HfTaNb2C4 [Cmmm] by MACE-MPA-0 (machine-learned potential) → atomic volume 11.6 A^3/atom
HfMoN2 [P-3m1, no. 164], (11-20) plane strained biaxially by -1.6% by r²SCAN → atomic volume 10.7 A^3/atom
hafnium titanate [P21212, no. 18], shear strain of +3% between the [100] and [010] directions by LDA → E(ε) − E(0) 3.483 meV per atom, shear component of the stress tensor 3.444 GPa
Al3Mo2 [Fmmm] by PBE → electronic DOS in a window of about ±0.2 eV centered on the Fermi energy 0.447 states/eV per atom
alpha-cesium perrhenate [I41/amd, no. 141] by PBE0 → calculated bandgap energy 6.47 eV
SnPtS4 [P2/m, no. 10], (001) plane strained biaxially by -2% by PBE+D3(BJ) → maximum distance from S to its first-shell neighbors 2.567 Å, strain component in the direction normal to (001) 0.905 %
Ba2ZnBi2 [Ibam, no. 72], (010) plane strained biaxially by +3% by PBE → lattice constant a 7.602 Å, cell parameter along the b axis 14.35 Å, c-axis length 7.410 Å, crystal density 6.228 g/cc, average nearest-neighbor distance 3.138 Å, shortest center-to-vertex distance in the Zn coordination polyhedron 2.924 Å [measured: Ba2ZnBi2 (Ibam): a = 7.28, b = 14.325, c = 7.089 Å (200 K, diffraction, on the paper's own axes)]
Cu2AlGaO4 [P-3m1, no. 164] by PBE0 → calculated bandgap energy 3.65 eV [measured: CuAl0.5Ga0.5O2 (alloy, R-3m): band gap 2.84 eV (optical absorption)]
W2CoNi [P4/mmm, no. 123] by PET-OMat-S (machine-learned potential) (remark: not the ground state) → atomic volume 13.5 A^3/atom
KFe2F7 [Cmmm, no. 65] by PBE+U → magnetic moment per atom 0.00 μ_B/atom
K2Sr8Si3S5 [Fmm2, no. 42] by TPSS (remark: doubtful) → electronic DOS in a window of about ±0.4 eV centered on the Fermi energy 0.467 states/eV per atom
HfTi2NiSi4 [Pm, no. 6], (010) plane strained biaxially by -2% by PBE → electronic DOS in a window of about ±0.2 eV centered on the Fermi energy 0.515 states/eV per atom